Computed values

Within rVV10, InB2As3 (Fmm2) is found to have a volume of 22.2 Å³ per atom.
Hf3ZrS8 (P-3m1, #164) (in the Hf3TiS8 lattice) was studied in rVV10, where its mean electron effective mass equals 0.62 electron masses.
Within DFT-LDA, hexagonal close-packed Tl is found to have a volume of 27.9 Å³ per atom. Experiment gives it a volume of 28.04 Å³/atom (5 K, diffraction).
TiSiO4 (P2, #3) ((010) biaxial strain, ε = +1%) was studied in MACE-MPA-0 (machine-learned potential), where its volume equals 16.4 Å³ per atom.
Within CHGNet 0.3.0 (machine-learned potential), La2WO6 (I-42m, #121) ((001) biaxial strain, ε = +1%) is found to have a volume of 17.1 Å³ per atom. Experimentally, unstrained La2WO6 (Pmn21) has a volume of 15.04 Å³/atom (298 K, diffraction).
Within vdW-DF-C09, FeSnS3 (R3m, #160) (remark: not the ground state) is found to have a density of states within about 0.2 eV of the Fermi level of 0.848 states/eV per atom, a spin polarisation near the Fermi level of -65.50 % and a largest spin moment on one atom of 1.297 μB.
Within DFT (PBEsol), Th (Fm-3m) (started as fcc) is found to have a density of states within about 0.2 eV of the Fermi level of 1.361 states/eV per atom, a mean Fermi velocity of 6.390 10⁵ m/s, a shear modulus (Hill average) of 41.71 GPa, a Young's modulus (Hill average) of 101.3 GPa, an elastic constant C11 of 88.92 GPa and an elastic constant C12 of 44.32 GPa. In experiments on it, the shear modulus is 27.9 GPa (fcc), the Young's modulus is 78.16 GPa (polycrystal, 298 K), the C11 is 79.08 GPa (α, fcc, single crystal, 160 K) and the C12 is 48.9 GPa (α, fcc, single crystal, 300 K, adiabatic).
Within DFT-LDA, Si3C2Ge (P3m1, #156) is found to have a formation energy of 0.15 eV per atom.
Within DFT (PBE), Cd3S2Se (P3m1, #156) is found to have a lattice constant a of 4.256 Å, a lattice constant c of 10.44 Å, a density of 4.871 g/cm³, a mean distance to the nearest neighbour of 2.586 Å, a shortest distance from S to its first shell of neighbours of 2.565 Å and a longest distance from S to its first shell of neighbours of 2.588 Å.
CuSbF2Cl2 (P4mm) was studied in PBE+D3(BJ), where its density of states within about 0.2 eV of the Fermi level equals 0.124 states/eV per atom.
A15 Mo3Ga (pressurized to 1.5 GPa) was studied in DFT (PBEsol), where its density of states within about 0.2 eV of the Fermi level equals 0.443 states/eV per atom.
LiIrAl2 (Fm-3m, #225) was studied in PET-OMat-S (machine-learned potential), where its volume equals 13.7 Å³ per atom. Experimentally, LiIrAl2 (Fm-3m) has a volume of 13.54 Å³/atom (diffraction).
Within WC, Fe2Co2Pd3Ni (P2/m, #10) is found to have a density of states within about 0.2 eV of the Fermi level of 0.912 states/eV per atom, a spin polarisation near the Fermi level of -68.89 % and a largest spin moment on one atom of 2.965 μB.
Within WC, LiMg2 (P63/mmc, #194) (remark: doubtful) is found to have a density of states within about 0.2 eV of the Fermi level of 0.381 states/eV per atom.
Na2Fe2Ge2O7 (Ama2, #40) was studied in r2SCAN meta-GGA, where its largest spin moment on one atom equals 3.560 μB.
Ta3Nb3C2N4 (Cm, #8) ((001) biaxial strain, ε = +2%) was studied in DFT (PBEsol), where its longest distance from C to its first shell of neighbours equals 2.260 Å and its strain normal to the (001) plane equals -1.419 %.